{"formula": "GaAl3N4", "sg": "R3m, #160", "case": "(0001) biaxial strain, ε = -1%", "xc": "r²SCAN", "computed electronic band gap [eV]": 3.5, "experiment": "Al0.75Ga0.25N (alloy, wurtzite, P63mc): band gap 5.25 eV (film, 300 K, deep-UV photoluminescence)"}
{"formula": "Tl3Ga3S3Te2Se", "sg": "P31m, #157", "xc": "rVV10", "atomic volume [A^3/atom]": 29}
{"formula": "Lu4PdPt3P4", "sg": "Fmm2, #42", "xc": "r²SCAN", "density of states N(E) averaged over approximately E_F ± 0.4 eV [states/eV per atom]": 0.338, "highest zone-center phonon frequency of the computed cell [1/cm]": 384.5, "mixing enthalpy with respect to P-6m2 LuPtP and P-6m2 LuPdP [meV/atom]": 0.539}
{"formula": "In2Sb2TeS3Se2", "sg": "Pm, #6", "xc": "PBEsol+D3(BJ)", "remark": "doubtful: it includes the strain energy of another functional's geometry", "mixing enthalpy with respect to P21/m InSbS2Se and P21/m InSbTe2Se [meV/atom]": 42.06}